Calculated properties

* 4H-Ge (P63/mmc), (0001) surface, 13.1 Å film, hydrogen-capped: PBEsol calculated smallest direct gap 0.196 eV
* orthorhombic silicon phosphide, ultrathin sheet, 1 monolayer: PBE+D3 calculated smallest direct gap 2.030 eV; vs measured: bulk SiP (Cmc21): band gap = 1.71 eV
* Al5P2As3 (I-4m2): HSE06 calculated smallest direct gap 2.288 eV
* In6P5As (Cm), (010) surface, 18.8 Å film: PBEsol calculated smallest direct gap 0.794 eV
* zinc-blende GaAs (F-43m): HSE06@PBE calculated smallest direct gap 0.774 eV; vs measured: band gap = 1.43 eV (zincblende)
* rubidium fluorosulfite (RbSO2F) (P21/m, #11), (001) surface, t_film = 13.6 Å: PBE0@PBE calculated smallest direct gap 6.486 eV
* SnGeSiN4 (P21/m, #11), (010) surface, t_film = 7.9 Å: r2SCAN+D3(BJ) calculated smallest direct gap 0.468 eV
* ZrPtSi (F-43m), (110) surface, 10.8 Å film: HSE06@PBE (remark: doubtful: the step to a band edge, which was taken from another method's bands, may not hold here) calculated smallest direct gap 0.544 eV
* ordered Cd0.75Hg0.25Te (Cm, #8), (010) surface, t_film = 4.6 Å: LDA calculated smallest direct gap 2.211 eV; vs measured: Cd0.75Hg0.25Te (alloy, F-43m): optical gap = 1.15 eV (film, electrodeposited as x = 0.72, annealed at 300 C with Hg loss, optical absorption)
* zinc-blende aluminum arsenide, (110) surface, t_film = 6.1 Å: r2SCAN calculated smallest direct gap 0.835 eV; vs measured: bulk AlAs (zincblende, F-43m): smallest direct gap = 3.14 eV (300 K, transmission)
* ZnSnSb2 (I-42d), (110) surface, 8.9 Å film: HSE03 calculated smallest direct gap 0.945 eV; vs measured: bulk ZnSnSb2 (chalcopyrite, I-42d): band gap = 0.4 eV (298 K)
* TlLuPI (R3m, #160), ultrathin sheet, 1 monolayer: PBEsol calculated smallest direct gap 2.711 eV